compound & space group & case & theory & remark & result & experiment \\
\hline
ordered VGe$_{0.5}$Sn$_{0.5}$ & R3m, No. 160 & - & SevenNet-0 (machine-learned potential) & - & formation enthalpy 0.35 eV per atom & - \\
CuAlTi$_2$O$_6$ & R3, No. 146 & -3% [1$\bar{1}$00] uniaxial strain & HSE06 hybrid DFT & - & computed VBM–CBM gap 2.08 eV & - \\
CsCl-type rhodium aluminide & - & - & GGA-PBEsol & - & volume per atom 13.1 Å^3/atom & - \\
Zr$_5$Al$_2$C$_3$ & R$\bar{3}$m, No. 166 & -2.4% [0001] uniaxial strain & PET-OMAD-S (machine-learned potential) & - & volume per atom 15.9 Å^3/atom & - \\
Ga$_4$C & P$\bar{4}$3m, No. 215 & - & rev-vdW-DF2 & - & formation enthalpy 0.49 eV per atom & - \\
Ba$_2$YTi$_3$O$_8$ & P4/mmm, No. 123 & shear strain of +4.5% between the [001] and [100] directions & GGA-PBE & - & mean nearest-neighbour (NN) spacing 2.128 Å; shortest Ti–neighbor distance in the first coordination shell 1.959 Å; distance from titanium to the furthest atom in its first coordination sphere 2.110 Å & - \\
VWN$_2$Se$_2$ & P4/mmm, No. 123 & - & GGA-PBE & - & magnetization M 0.19 μ_B/atom & - \\
cubic calcium titanium oxide & Pm$\bar{3}$m, No. 221 & external pressure of 16 GPa & MACE-MPA-0 (machine-learned potential) & - & volume per atom 10.9 Å^3/atom & CaTiO3 (Pnma) at ambient pressure: volume 11.17 Å³/atom (298 K, diffraction) \\
wurtzite GaN & P63mc & - & GFN1-xTB (tight binding) & - & lowest zone-center optical phonon frequency (negative if imaginary) 97.11 cm⁻¹ & - \\
Ca$_2$Bi$_2$O$_5$ & P2$_1$/c, No. 14 & - & GGA-PBE & - & crystallographic density D$_x$ 6.388 g/cm³; mean nearest-neighbour (NN) spacing 2.169 Å; a 7.283 Å; unit-cell edge length b 6.637 Å; c lattice constant 6.346 Å; interaxial angle β in the conventional cell 101.5 ° & Ca2Bi2O5 (P-1): density 6.468 g/cm³ (from XRD lattice parameters) \\
B2 nickel monoaluminide & Pm$\bar{3}$m, No. 221 & - & LAK & - & volume per atom 12.1 Å^3/atom & volume 11.96 Å³/atom (diffraction) \\
Zr$_2$FeNi$_3$ & R$\bar{3}$m, No. 166 & - & PET-OMat-S (machine-learned potential) & without LO-TO splitting & ω$_{max}$(Γ) 318 cm⁻¹ & - \\